Within PET-OMat-S (machine-learned potential), TiTa2N3 (P-6, #174) is found to have a G_VRH of 161.2 GPa, a polycrystalline Young's modulus (Hill) of 401.2 GPa, an elastic constant C11 of 456.2 GPa, an elastic constant C12 of 178.4 GPa, an elastic constant C13 of 126.3 GPa and an elastic constant C33 of 581.5 GPa.

Experiment gives Zn0.8Mg0.2O (alloy, Fm-3m) a smallest direct gap of 4.73 eV (film, abstract says band gap). MgZn4O5 (P3m1) (P3m1 order with 20% unlike pairs) was studied in DFT (r2SCAN), where its theoretical minimum vertical band gap equals 1.436 eV.

Zn2PBr (R3m) (+1% biaxial strain in the (0001) plane) was studied in DFT (LDA), where its atomic volume equals 22 Å3/atom.

Within GFN1-xTB (tight binding), MoW2NbSe8 (Pmm2, #25) (ε_[001] = -1.2%, uniaxial) (remark: doubtful: the average over energy may be far from the value at the Fermi level itself, and can even change the other way) is found to have a density of states N(E) averaged over approximately E_F ± 0.4 eV of 0.308 states/eV per atom.

Within MACE-MPA-0+D3(BJ) (machine-learned potential), NaLaTe2 (R-3m) (remark: without LO-TO splitting) is found to have an ω_max(Γ) of 163 1/cm.

A sheet of PbSnO2 (-1.5% uniaxial strain along a shortest lattice vector) was studied in hybrid DFT (HSE06) (remark: doubtful), where its E_vac − E_VBM equals 6.3 eV.

Within MACE-MPA-0 (machine-learned potential), NiFeCo (P3m1, #156) is found to have an atomic volume of 11 Å3/atom.

Pb2Fe (P42/mnm, #136) was studied in DFT (PBE) (remark: doubtful), where its lowest q = 0 optical phonon frequency ν_opt (minus sign if imaginary) equals 19.73 1/cm.